Q: What does AM05 give for Ni5Ta (F-43m)?
A: The density of states within about 0.2 eV of the Fermi energy is 0.766 states/eV per atom.

Q: What does revTPSS give for NiZnAs (F-43m)?
A: The density of states within about 0.2 eV of the Fermi energy is 0.410 states/eV per atom and the average v_F is 7.037 10⁵ m/s.

Task: estimate the r2SCAN+rVV10 result for LaAu6Si2 (P4/mmm) (+1.6% biaxial strain in the (001) plane, other dimensions held).
Answer: density of states within about 0.2 eV of the Fermi energy 0.369 states/eV per atom, energy difference ΔE with respect to the unstrained lattice 7.062 meV atom⁻¹ and average in-plane normal stress (+ tensile, − compressive) 3.652 GPa

Task: estimate the SOGGA result for Ga5FeZr (P4/mmm).
Answer: reflectivity at 589 nm 48.00 %, refractive index at 589 nm 3.994, extinction coefficient at 589 nm 2.405, refractive index at 193 nm 1.361 and extinction coefficient at 193 nm 2.932

Task: estimate the EAM (force field) result for Pt7Co2 (Fmmm).
Answer: volume 14.1 Å³/atom

Q: What does DFT-r2SCAN give for MoW2SiC4 (P3m1) (P3m1 site ordering, fraction of unlike pairs = 20%)?
A: The lattice constant a is 3.128 Å, the c is 11.44 Å, the theoretical density is 9.244 g/cm^3 and the nearest-neighbor distance averaged over all atoms is 1.962 Å.

Task: estimate the DFT-PBEsol result for Mg3RuPd2Sn3 (P-62m).
Answer: volume 18.3 Å³/atom

Task: estimate the PET-OMat-S (machine-learned potential) result for Co2PtNi (P4/mmm) (-2.4% biaxial strain in the (001) plane).
Answer: volume 11.8 Å³/atom

Task: estimate the DFT-PBEsol result for Na9PTe3 (Pm-3m) (remark: without LO-TO splitting).
Answer: maximum zone-center phonon frequency (no LO-TO splitting) 258 cm^-1

Q: What does DFT-PBEsol give for Mo2V3 (R-3m) (uniaxial strain ε = -3% along [11-20])?
A: The density of states within about 0.2 eV of the Fermi energy is 0.798 states/eV per atom, the energy difference ΔE with respect to the unstrained lattice is 7.752 meV atom⁻¹ and the stress along the uniaxial loading direction (positive for tension) is -6.216 GPa.

Q: What does DFT-PBEsol give for Pt3CoSr2Si4 (P-4m2)?
A: The isotropic aggregate V_S is 2.448 km s⁻¹ and the Debye temperature derived from elastic moduli is 314.3 K.

Task: estimate the MACE-MPA-0 (machine-learned potential) result for Al2FeTa6 (P-62m).
Answer: B_0 180 GPa

Q: What does DFT (LDA) give for SiBiSe3 (R-3)?
A: The hole eff. mass (directional harmonic avg.) is 0.231 mₑ.

Task: estimate the DFT-r2SCAN result for MgCd2Se2Te (P3m1).
Answer: electron effective mass 0.13 mₑ

Task: estimate the PBEsol+SOC result for CrPO4 (Cmcm) (at 15 GPa).
Answer: largest single-site spin moment (m_max) 2.778 Bohr magnetons and largest absolute orbital contribution to an atom's magnetic moment 0.036 Bohr magnetons
In experiments on CrPO4 (Cmcm), the ordered moment is 2.55 μB (for Cr, give or take 0.1, at 5 K, by neutron diffraction, on a powder).

Task: estimate the DFT-r2SCAN result for Al3WMo2O12 (C2/m).
Answer: density of states within about 0.4 eV of the Fermi energy 0.153 states/eV per atom